DFT results

crystal	space group	case	method	remark	result	experimental value
La2SiO2	I4/mmm	-	PBEsol	-	volume 21.3 Å³/atom	-
MgTaRuIr	F-43m	-	MACE-MPA-0 (machine-learned potential)	-	energy of formation -0.54 eV/atom	-
BaYbFe4O7	I-4	-	PBEsol	-	energy of formation -1.80 eV/atom	-
Rb2AgRhF6	Fm-3m	-	HSE06	-	energy of formation -2.21 eV/atom	-
Sr3NbFe2Se9	P-3m1	-	optB86b-vdW	-	net moment 0.42 μB/atom	-
Zr2GeC MAX phase	P63/mmc	-	HSE06	-	volume 16.4 Å³/atom	-
PbMnWO6	P312	spins up-up-down-down	LDA+U	-	largest spin moment on one atom 2.665 μB; energy relative to the parallel start 0.560 meV per Mn atom	-
C17H15NO4	P1	at 4.5 GPa	rVV10	doubtful: the cell isn't fully relaxed	volume 7.9 Å³/atom	C17H15NO4 (P1) at ambient pressure: volume = 10.02 Å³/atom (293 K, diffraction)